Calculated properties

formula; space group; system; theory; remark; result; experiment
Sc2Ta2C3; No. 166; -; r²SCAN; -; mean atomic volume 13.5 Å³/atom; -
InP(110); -; -; band alignment in G0W0 (on r²SCAN's bands); -; "quasiparticle ionisation energy (IE) from G_0W_0 5.98 eV; depth of the G0W0 quasiparticle conduction band edge below the vacuum level 4.54 eV"; ionisation energy 5.69 eV ((110) face, photoelectric threshold), electron affinity 4.4 eV ((110) face, derived from the photoelectric threshold)
YCo2Ge2; I4/mmm; (105) surface; r²SCAN; -; specific surface energy 1.43 J/m²; -
RuC4O4(130); No. 72; -; r²SCAN+rVV10; -; specific surface energy 0.10 J/m²; -
Sr7Cu16NbO24; P1; -; r²SCAN+U; -; "ρ 5.50 g/cm³; formation energy with respect to competing phases 115 meV atom⁻¹"; -
ordered Mg0.25Cd0.25Zn0.5Te; No. 121; -; r²SCAN+rVV10; -; proportion of the equilibrium crystal habit covered by {001} faces 3.7 %; -
Tc2Ge(110); No. 139; -; r²SCAN; -; specific surface energy 1.79 J/m²; -
Hf4TaN4; No. 87; -; LDA; -; total magnetic moment per atom 0.00 Bohr magnetons per atom; -
Zr7MoO16; No. 1; -; r²SCAN; -; bulk modulus 216 GPa; -
Pd6Ag3Te; No. 11; -; r²SCAN; -; formation enthalpy -0.15 eV/atom; -
LaF3; P-3c1; -; r²SCAN; -; total magnetic moment per atom 0.00 Bohr magnetons per atom; -
Bi2MgMnO6; P21/c; -; r²SCAN; -; calculated band gap 1.70 eV; -
ScSb15Br48(31-1); No. 8; -; r²SCAN+rVV10; perhaps lowered by a distortion; specific surface energy 0.17 J/m²; -
L11 PdPt; -; -; r²SCAN+rVV10; -; "ρ 16.80 g/cm³; formation energy with respect to competing phases -4 meV atom⁻¹; cohesive energy per atom 5.32 eV/atom; electronic DOS g(EF) 1.66 per eV per atom"; -
MgZnSnO4; No. 74; -; r²SCAN; -; formation enthalpy -2.13 eV/atom; -
MgHg2Te3(010); No. 9; -; RPBE; relaxed again to a volume 10% larger than its try's; adsorption energy of atomic hydrogen at the GGA-RPBE level 1.12 eV; -